Simulation summary

HSE06 hybrid DFT gives TiTaVO$_6$ in P4$_2$nm a theoretical least direct gap of 2.71 eV and a theoretical band gap with spin-orbit coupling of 2.67 eV.

r2SCAN+rVV10 gives C$_{12}$H$_{14}$Cl$_2$ in P2$_1$/c a theoretical least direct gap of 2.37 eV.

HSE06 hybrid DFT predicts that EuMg$_2$FeH$_8$ in P$\bar{3}$m1 has a theoretical least direct gap of 2.07 eV.

HSE06 hybrid DFT predicts that Ca6Cu3N5 in P42mc has a theoretical least direct gap of 2.02 eV and a theoretical band gap with spin-orbit coupling of 1.94 eV.

HSE06 hybrid DFT predicts that GaTeS$_3$ in P2$_1$/c has a theoretical least direct gap of 0.69 eV, a theoretical band gap with spin-orbit coupling of 0.62 eV and a theoretical least direct gap with spin-orbit coupling of 0.62 eV.

HSE06 hybrid DFT predicts that C$_{10}$H$_8$F$_6$N$_8$O in Cc has a theoretical least direct gap of 4.05 eV and a theoretical band gap with spin-orbit coupling of 4.05 eV.

HSE06 hybrid DFT gives RbTbIn$_2$I$_6$ in R3 (remark: 4f levels left out) a theoretical least direct gap of 3.18 eV.

Measurements on MgAl2S4 (Pnma) find an optical gap of 4.33 eV (at 13 K, by optical absorption, on a single crystal) and a band gap of 4.33 eV (single crystal, 13 K, optical absorption). HSE06 hybrid DFT predicts that MgAl2S4 in Fd-3m has a theoretical least direct gap of 3.53 eV and a theoretical band gap with spin-orbit coupling of 3.48 eV.